Calculations on WB4 [P63/mmc] with PBE+D3 yield a formation energy from the elements of -0.27 eV/atom.
With r2SCAN-L, we obtain for Zr2Ga [I4/mcm] a formation energy from the elements of -0.49 eV/atom. In experiments on it, the formation enthalpy is -160 kJ/mol, or -0.553 eV per atom (give or take 0.022, by direct synthesis calorimetry).
Calculations on AuGa2 [Fm-3m] with rev-vdW-DF2 yield a formation energy from the elements of -0.22 eV/atom.
With r2SCAN0, we obtain for orthorhombic Cs$_2$ZnGe$_3$Te$_8$ [P2$_1$2$_1$2$_1$] a formation energy from the elements of -0.56 eV/atom.